{"compound": "Na10TaGaP6", "space_group": "Cm", "method": "r2SCAN meta-GGA", "V/N [A^3/atom]": 23.2}
{"compound": "Ir7CuGe8", "space_group": "Pm", "method": "r2SCAN meta-GGA", "V/N [A^3/atom]": 15.5}
{"compound": "SnO", "space_group": "Pca21", "method": "r2SCAN meta-GGA", "V/N [A^3/atom]": 20.3, "measured": "SnO (P4/nmm): volume 17.46 Å³/atom (diffraction)"}
{"compound": "TlTa7Mo2N10", "space_group": "Pmn2_1, orthorhombic", "method": "r2SCAN+rVV10", "V/N [A^3/atom]": 11.5}
{"compound": "Ag15Al16SbTe8S24", "space_group": "P1", "system": "no spin", "method": "r2SCANh", "V/N [A^3/atom]": 23.5}
{"compound": "LiMgZnBeScSe5", "space_group": "P1, triclinic", "method": "r2SCAN meta-GGA", "V/N [A^3/atom]": 20.5}
{"compound": "Ca2Ta4C5", "space_group": "P-3m1, trigonal", "method": "r2SCAN meta-GGA", "V/N [A^3/atom]": 13.7}
{"compound": "GeSi4As", "space_group": "R-3m", "method": "r2SCAN+rVV10", "V/N [A^3/atom]": 20.6}
{"compound": "NiP2", "space_group": "Pnnm", "method": "r2SCAN meta-GGA", "V/N [A^3/atom]": 13.7, "measured": "NiP2 (C2/c): volume 14.50 Å³/atom (diffraction)"}
{"compound": "GeSi3O7", "space_group": "P3_2, trigonal", "method": "HSE06 hybrid DFT", "V/N [A^3/atom]": 13.4}
{"compound": "GeSeS", "space_group": "P2_1/c, monoclinic", "method": "r2SCAN+rVV10", "V/N [A^3/atom]": 25.7}
{"compound": "1T-MnSe2", "method": "r2SCAN meta-GGA", "V/N [A^3/atom]": 22.2, "measured": "MnSe2 (Pa-3): volume 22.02 Å³/atom (diffraction)"}
{"compound": "Ti2CuAu3In2", "space_group": "P-4m2, tetragonal", "method": "HSE06 hybrid DFT", "V/N [A^3/atom]": 17.6}
{"compound": "alpha-MnS", "space_group": "Fm-3m, cubic", "method": "r2SCAN meta-GGA", "V/N [A^3/atom]": 17.2, "measured": "volume 17.82 Å³/atom (diffraction)"}
{"compound": "TaMo7N12", "space_group": "Cm, monoclinic", "method": "r2SCAN meta-GGA", "V/N [A^3/atom]": 11.0}
{"compound": "PtAu2", "space_group": "Cmcm, orthorhombic", "method": "r2SCAN+rVV10", "V/N [A^3/atom]": 16.6}
{"compound": "Li3Pr4InMo8O32", "space_group": "C2, monoclinic", "method": "r2SCANh", "V/N [A^3/atom]": 12.8}
{"compound": "NbRh4Zn5", "space_group": "Cmmm, orthorhombic", "method": "r2SCAN meta-GGA", "V/N [A^3/atom]": 13.9}
{"compound": "CaRhO3", "space_group": "Pnma, orthorhombic", "method": "r2SCAN meta-GGA", "V/N [A^3/atom]": 11.2}
{"compound": "Gd2Ge2O7", "space_group": "P1, triclinic", "method": "r2SCAN meta-GGA", "V/N [A^3/atom]": 13.0, "measured": "volume 13.02 Å³/atom (diffraction)"}
{"compound": "Na2NbSbO6", "space_group": "P21/c", "method": "r2SCAN meta-GGA", "V/N [A^3/atom]": 11.6}
{"compound": "Sr3Pd4H12", "space_group": "P4/mmm, tetragonal", "method": "r2SCAN meta-GGA", "V/N [A^3/atom]": 11.0}
{"compound": "Nb16Al7C8P", "space_group": "P-6m2, hexagonal", "method": "r2SCAN meta-GGA", "V/N [A^3/atom]": 14.4}
{"compound": "CuMo6Te8", "space_group": "P-1, triclinic", "method": "r2SCAN meta-GGA", "V/N [A^3/atom]": 24.7}
{"compound": "ScCo2As", "space_group": "Fm-3m", "method": "r2SCAN meta-GGA", "V/N [A^3/atom]": 13.1}
{"compound": "BaHg3ZnTe5", "space_group": "P2_13, cubic", "method": "r2SCAN+rVV10", "V/N [A^3/atom]": 33.9}
{"compound": "Lu7Zr8N16", "space_group": "R-3m, rhombohedral", "method": "r2SCAN meta-GGA", "V/N [A^3/atom]": 12.7}
{"compound": "AuAlS2", "space_group": "P63/mmc", "method": "B3LYP", "V/N [A^3/atom]": 20.4}
{"compound": "Pd6InBi11", "space_group": "Pmm2, orthorhombic", "method": "r2SCAN meta-GGA", "V/N [A^3/atom]": 25.9}
{"compound": "ScNbBi2", "space_group": "P-3m1, trigonal", "method": "r2SCAN+rVV10", "V/N [A^3/atom]": 25.7}
{"compound": "Ag2ZrSiO5", "space_group": "Pnma, orthorhombic", "method": "HSEsol", "V/N [A^3/atom]": 12.4}
{"compound": "Li8Cd4InSn2SbTe16", "space_group": "Pm, monoclinic", "system": "ISPIN = 1", "method": "r2SCAN+rVV10", "V/N [A^3/atom]": 31.9}